Crystal	Symmetry	System	observed	Method	Remark	Result
NaC10	Cmmm	-	-	r2SCAN+rVV10	-	average volume per atom 10.7 A^3/atom
copper disulphide (CuS2)	Pnnm	-	-	PBE	-	enthalpy of formation -0.10 eV atom⁻¹
9R perovskite barium metasilicate	-	-	BaSiO3 (orthorhombic, P212121): density = 4.399 g/cm³ (298 K)	r²SCAN	-	density 5.98 g/cm3; E_compound − E_competing phases 256 meV per atom; cohesive energy Ec 6.03 eV atom⁻¹
antifluorite dirubidium selenide	Fm-3m	-	-	r²SCAN	-	enthalpy of formation -1.26 eV atom⁻¹
W2MoO6	P42/mnm	-	-	r2SCAN+U	-	density 8.81 g/cm3; E_compound − E_competing phases 8 meV per atom
NbFeSi	Pnma	-	-	PBE	-	density 7.24 g/cm3; E_compound − E_competing phases -69 meV per atom; cohesive energy Ec 6.11 eV atom⁻¹; N(EF) 0.88 per eV per atom
LaAlI	P-3m1	-	-	r2SCAN+rVV10	-	density 4.84 g/cm3; E_compound − E_competing phases -16 meV per atom; cohesive energy Ec 4.28 eV atom⁻¹; N(EF) 0.39 per eV per atom
β-indium triiodide	-	-	band gap = 2.71 eV (powder, diffuse reflectance)	HSE06	-	computed bandgap 3.06 eV
manganese monouranate (MnUO4)	Cmmm	-	-	PBE+U	-	magnetic moment 0.83 Bohr magnetons per atom
beta-platinous bromide	-	-	PtBr2 (phase not stated): density = 6.65 g/cm³ (298 K), cohesive energy = 2.96 eV per atom (heats of formation)	r2SCAN+rVV10	-	density 7.28 g/cm3; E_compound − E_competing phases 31 meV per atom; cohesive energy Ec 3.29 eV atom⁻¹
FeV2Se4	C2/m	-	-	r2SCAN+rVV10	-	average volume per atom 19.0 A^3/atom
TlYSe2	P63/mmc	-	-	r2SCAN+rVV10	-	energy required to release solid Se 1.88 eV atom⁻¹; mass fraction released as Se in the first step 8.8 %
BaAlBO4	P31c	-	-	r²SCAN	-	magnetic moment 0.00 Bohr magnetons per atom
Ba3CdTe4	I-43m	-	-	PBE	-	enthalpy of formation -1.38 eV atom⁻¹
SrRuSbF	P4/nmm	-	-	r²SCAN	-	density 6.68 g/cm3; E_compound − E_competing phases 23 meV per atom; cohesive energy Ec 4.79 eV atom⁻¹; N(EF) 0.25 per eV per atom
Ba3Ga2Al2O9	C2	-	-	r²SCAN	-	average volume per atom 17.0 A^3/atom
CsCd3ScS5	R3m	-	-	r²SCAN	-	density 4.36 g/cm3; E_compound − E_competing phases 41 meV per atom; cohesive energy Ec 3.51 eV atom⁻¹
MnCoZnGe	F-43m	-	-	r²SCAN	-	average volume per atom 12.6 A^3/atom
Pt3Tl2Sn	P63/mmc	-	-	r2SCAN+rVV10	-	enthalpy of formation -0.22 eV atom⁻¹
Sr4Co4O11	R-3m	-	-	r2SCAN+U	-	enthalpy of formation -1.96 eV atom⁻¹
CuMnF4	C2/m	start: HSE06	-	spin-polarised G0W0 from HSE06	-	energy of the lowest unoccupied d state relative to the CBM (G0W0 on HSE06) 0.00 eV
K2Na2BeP2	R-3m	-	-	HSEsol	-	average volume per atom 27.4 A^3/atom
NaCa3FeO5	C2/m	-	-	r2SCAN+U	the magnetic order is undecided	magnetic moment 0.00 Bohr magnetons per atom
Sc2Zr3Si4	P21/c	-	-	PBE	-	density 4.74 g/cm3; cohesive energy Ec 5.84 eV atom⁻¹; N(EF) 0.81 per eV per atom
NaMoF4	P2/c	-	-	r²SCAN	-	density 3.93 g/cm3; E_compound − E_competing phases 26 meV per atom; cohesive energy Ec 4.43 eV atom⁻¹
CuRhSe4	P21/c	-	-	r²SCAN	-	magnetic moment 0.00 Bohr magnetons per atom
Be2CrF7	Imma	-	-	r2SCAN+U	-	lowest Γ-point optical vibrational wavenumber 71 cm^-1; maximum phonon frequency ω_max at the Gamma point (no NAC) 952 cm^-1
CrFeB3	Cmcm	-	-	r²SCAN	-	K0 245 GPa
Ca4MnO5	C2/m	kelvin: 600	-	PBEsol+DMFT on the frontier bands at 600 K, paramagnetic	-	band gap in the paramagnetic state (frontier-band DMFT) 4.2 eV; single-axis long-lived local moment of the paramagnetic phase with the frontier bands treated in DMFT 5 μ_B; z component of the instantaneous local moment in frontier-band DMFT 5 μ_B
SrLuCuS3	Cmcm	-	-	r²SCAN	-	enthalpy of formation -1.92 eV atom⁻¹
Co2(PO4)F	C2/m	-	-	r2SCAN+U+rVV10	-	density 3.87 g/cm3; E_compound − E_competing phases 57 meV per atom
Mn2WO6	P42/mnm	-	-	r2SCAN+rVV10	-	density 6.83 g/cm3; E_compound − E_competing phases 24 meV per atom; cohesive energy Ec 5.83 eV atom⁻¹